DFT results

Compound  Space group  Case  Theory  Theoretical direct gap Eg,dir [eV]  experiment
ordered Mg0.5Zn0.5O  P-6m2  -0.8% [0001] uniaxial strain  GW (G0W0 from PBEsol)  3.833  Mg0.5Zn0.5O (alloy, P63mc): band gap = 4.5 eV (film)
ordered Si2.5Ge0.5N4  Pm  -  HSE06 hybrid DFT  5.649  -
NbTaO5  Pm  biaxially strained by +2.4% in the (001) plane  revPBE  2.047  -
Ba4Zr3SnO12  P4/mmm  -  PBE0@PBE  5.455  -
Ge2SbGaSe5  P3m1  -  HSE06 hybrid DFT  0.593  -
berndtite (tin disulfide)  P-3m1  biaxially strained by +0.8% in the (0001) plane  PBEsol+D3  1.466  unstrained SnS2 (P-3m1): smallest direct gap = 2.88 eV (optical measurement)
TiHf2O6  I4/mmm  keeping the Hf2ZrO6 lattice  DFT (PBE)  1.403  -
PdBeF6  R-3  biaxially strained by -3.6% in the (0001) plane  GW (G0W0 from PBE)  3.857  -